Simulation summary

Te1 Zn1 (P6₄22, #181), -1.2% isotropic strain within the (11-20) plane
functional: DFT-HSE06
unit cell dimension a: 4.284 angstrom
cell parameter along the c axis: 9.608 angstrom
density ρ: 6.230 g/cm^3
mean nearest-neighbour distance: 2.678 angstrom
shortest Te–X distance (X in the first shell): 2.677 angstrom
longest Te–X distance (X = first-shell neighbor): 2.694 angstrom
measured: unstrained Te1 Zn1 (F-43m): density 5.7 g/cm³ (300 K)

C₆H₁₀O₆ (C2, #5)
functional: HSE06+D3
unit cell dimension a: 14.78 angstrom
length of lattice vector b: 4.201 angstrom
cell parameter along the c axis: 6.999 angstrom
density ρ: 1.537 g/cm^3
mean nearest-neighbour distance: 1.130 angstrom
∠(a, c) of the conventional cell: 117.6 °

Cl2 O2 S1 (Fdd2, #43)
functional: r²SCAN+D3(BJ)
unit cell dimension a: 10.03 angstrom
length of lattice vector b: 14.56 angstrom
cell parameter along the c axis: 5.661 angstrom
density ρ: 2.168 g/cm^3
mean nearest-neighbour distance: 1.653 angstrom

Cd1 Hg2 Se3 (F222, #22)
functional: DFT-r2SCAN
remark: doubtful: the k-mesh, or the interpolation on it, may be too coarse
unit cell dimension a: 2.822 angstrom
length of lattice vector b: 7.928 angstrom
cell parameter along the c axis: 25.65 angstrom

Fe2 Mn5 Ni3 (P4/mmm, #123)
functional: DFT-PBEsol
unit cell dimension a: 2.846 angstrom
cell parameter along the c axis: 13.98 angstrom
density ρ: 8.248 g/cm^3
mean nearest-neighbour distance: 2.442 angstrom

Hf1 Se5 Te5 Ti4 (P3m1, #156)
functional: r²SCAN+rVV10
unit cell dimension a: 3.702 angstrom
cell parameter along the c axis: 32.22 angstrom
density ρ: 6.090 g/cm^3
mean nearest-neighbour distance: 2.661 angstrom

F2 O1 (Pnma, #62)
functional: r²SCAN+D3(BJ)
remark: doubtful: the pseudopotential, basis or grid may have caused an error
unit cell dimension a: 9.581 angstrom
length of lattice vector b: 3.086 angstrom
cell parameter along the c axis: 5.309 angstrom
density ρ: 2.285 g/cm^3

Pb4 S1 Se2 Te1 (C2/m, #12)
functional: DFT-r2SCAN
unit cell dimension a: 14.60 angstrom
length of lattice vector b: 4.396 angstrom
cell parameter along the c axis: 7.594 angstrom
density ρ: 7.931 g/cm^3
mean nearest-neighbour distance: 3.072 angstrom
∠(a, c) of the conventional cell: 99.84 °

In2 Pt3 (P6₃/mmc, #194), uniaxial strain ε = -1% along [1-100]
functional: DFT-r2SCAN
unit cell dimension a: 5.581 angstrom
cell parameter along the c axis: 13.89 angstrom
density ρ: 14.35 g/cm^3
mean nearest-neighbour distance: 2.747 angstrom
shortest In–X distance (X in the first shell): 2.734 angstrom
longest In–X distance (X = first-shell neighbor): 2.901 angstrom
measured: unstrained In2 Pt3 (hexagonal Pt3Tl2 type, P63/mmc): a = 5.576, c = 13.692 Å (300 K, x-ray powder diffraction)

TiNb2AlC2 (P63/mmc)
functional: DFT-r2SCAN
unit cell dimension a: 3.097 angstrom
cell parameter along the c axis: 18.88 angstrom
density ρ: 6.030 g/cm^3
mean nearest-neighbour distance: 2.282 angstrom
shortest Nb–X distance (X in the first shell): 2.157 angstrom
longest Nb–X distance (X = first-shell neighbor): 2.157 angstrom

Ag2 Ba2 Ga1 Pb1 Zn4 (C2, #5), uniaxial strain ε = -1.6% along [010]
functional: DFT-r2SCAN
unit cell dimension a: 6.783 angstrom
length of lattice vector b: 10.37 angstrom
cell parameter along the c axis: 6.787 angstrom
density ρ: 7.157 g/cm^3
mean nearest-neighbour distance: 2.796 angstrom
shortest Ga–X distance (X in the first shell): 2.499 angstrom

Au2 In2 Sb1 (P-3m1, #164), -1% isotropic strain within the (0001) plane
functional: DFT-r2SCAN
unit cell dimension a: 4.415 angstrom
cell parameter along the c axis: 7.116 angstrom
density ρ: 10.30 g/cm^3
mean nearest-neighbour distance: 2.808 angstrom
shortest Au–X distance (X in the first shell): 2.770 angstrom
longest Au–X distance (X = first-shell neighbor): 3.031 angstrom

Nb1 O8 V1 Y2 (I-4m2, #119), -0.5% isotropic strain within the (110) plane
functional: DFT-HSE06
unit cell dimension a: 7.183 angstrom
cell parameter along the c axis: 6.429 angstrom
density ρ: 4.503 g/cm^3
mean nearest-neighbour distance: 1.853 angstrom
shortest Nb–X distance (X in the first shell): 1.828 angstrom
longest Nb–X distance (X = first-shell neighbor): 1.828 angstrom

K1 Li1 Se1 (P4/nmm, #129)
functional: DFT-r2SCAN
unit cell dimension a: 4.494 angstrom
cell parameter along the c axis: 7.215 angstrom
density ρ: 2.849 g/cm^3
mean nearest-neighbour distance: 2.868 angstrom
measured: a = 4.517, c = 7.241 Å (Guinier X-ray powder diffraction)

S1 Se4 Te1 W3 (Cm, #8), at a pressure of 1 GPa
functional: r²SCAN+D3(BJ)
unit cell dimension a: 13.14 angstrom
length of lattice vector b: 3.309 angstrom
cell parameter along the c axis: 10.19 angstrom
density ρ: 9.223 g/cm^3
mean nearest-neighbour distance: 2.503 angstrom
shortest Te–X distance (X in the first shell): 2.708 angstrom

Mn2Fe3In4 (P-3m1), at 12 GPa
functional: DFT-r2SCAN
unit cell dimension a: 4.370 angstrom
cell parameter along the c axis: 8.164 angstrom
density ρ: 9.062 g/cm^3
mean nearest-neighbour distance: 2.620 angstrom
average In-site bond length (14 nearest neighbors): 2.872 angstrom